At the rev-vdW-DF2 level, In2SnBi2 in C2/m (+1% biaxial strain in the (100) plane) (remark: doubtful) shows a D(E) averaged from about 0.2 eV below to about 0.2 eV above EF of 0.491 states/eV per atom and an energy difference ΔE with respect to the unstrained lattice of 0.864 meV per atom. At the WC level, LiRh2Ge in Fm-3m shows a D(E) averaged from about 0.2 eV below to about 0.2 eV above EF of 0.260 states/eV per atom and a mean Fermi speed of 8.340 10⁵ m/s. According to HSEsol+SOC, Ca2CuZn3 in R-3m has a D(E) averaged from about 0.2 eV below to about 0.2 eV above EF of 0.469 states/eV per atom. According to DFT-PBEsol, RuPtO4 in Cmmm (-2.4% biaxial strain in the (001) plane) has a D(E) averaged from about 0.2 eV below to about 0.2 eV above EF of 0.623 states/eV per atom, an energy difference ΔE with respect to the unstrained lattice of 15.69 meV per atom and a direction-averaged in-plane stress σip (positive for tension) of -10.25 GPa. At the HSEsol level, Mo3Co in Cmmm shows a D(E) averaged from about 0.2 eV below to about 0.2 eV above EF of 0.467 states/eV per atom and a mean Fermi speed of 6.340 10⁵ m/s. At the r2SCAN+SOC level, Ba2SrAu in Amm2 shows a D(E) averaged from about 0.2 eV below to about 0.2 eV above EF of 0.880 states/eV per atom and a mean Fermi speed of 2.761 10⁵ m/s. According to DFT-HSE06, hexagonal MnCoGe in P6_3/mmc ((10-10) in-plane biaxial strain of +0.8%) has a D(E) averaged from about 0.2 eV below to about 0.2 eV above EF of 0.328 states/eV per atom, a degree of spin polarisation around EF of -20.77 %, a largest atomic spin magnetic moment of 3.990 Bohr magnetons, an energy difference ΔE with respect to the unstrained lattice of 1.187 meV per atom and a direction-averaged in-plane stress σip (positive for tension) of 1.668 GPa. Measurements on MnCoGe (hexagonal Ni2In-type, P63/mmc) find an ordered moment of 2.4 μB (for Mn, NMR). At the DFT-r2SCAN level, AgIr2CuAl4 in P4mm shows a D(E) averaged from about 0.2 eV below to about 0.2 eV above EF of 0.245 states/eV per atom. At the DFT-HSE06 level, Ni2CuAl2 in P3m1 shows a D(E) averaged from about 0.2 eV below to about 0.2 eV above EF of 0.413 states/eV per atom. According to PBEsol+D3, CaMgAu2Ga in I-4m2 has a D(E) averaged from about 0.2 eV below to about 0.2 eV above EF of 0.468 states/eV per atom. According to DFT-PBEsol, LaSc3S4 in Pm-3m ((001) in-plane biaxial strain of -1.5%) has a D(E) averaged from about 0.2 eV below to about 0.2 eV above EF of 0.530 states/eV per atom, an energy difference ΔE with respect to the unstrained lattice of 7.573 meV per atom and a direction-averaged in-plane stress σip (positive for tension) of -4.347 GPa. According to DFT-HSE06, HfZrZnIn in I4/mmm (at 15 gigapascals) has a D(E) averaged from about 0.2 eV below to about 0.2 eV above EF of 0.557 states/eV per atom. At the TM level, Ca2Ni3As in R-3m shows a D(E) averaged from about 0.2 eV below to about 0.2 eV above EF of 0.556 states/eV per atom. According to DFT-HSE06, Hf2PtSi2 in Immm has a D(E) averaged from about 0.2 eV below to about 0.2 eV above EF of 0.379 states/eV per atom, a shear modulus (VRH average) of 107.3 GPa, a Young's modulus (Voigt–Reuss–Hill average) of 269.8 GPa, a VRH Poisson's ratio of 0.257, a polycrystalline longitudinal elastic wave velocity vl of 5.171 km/s and an aggregate shear-wave velocity VS of 2.960 km/s. At the HISS level, Ag2CuAl in P4mm shows a D(E) averaged from about 0.2 eV below to about 0.2 eV above EF of 0.183 states/eV per atom and a mean Fermi speed of 12.72 10⁵ m/s. According to DFT-HSE06, RhPt2Ga2 in P-3m1 has a D(E) averaged from about 0.2 eV below to about 0.2 eV above EF of 0.159 states/eV per atom, a shear modulus (VRH average) of 70.27 GPa, a Young's modulus (Voigt–Reuss–Hill average) of 187.2 GPa, a second-order elastic constant C11 of 282.7 GPa, a second-order elastic constant C12 of 138.2 GPa and a second-order elastic constant C13 of 135.8 GPa.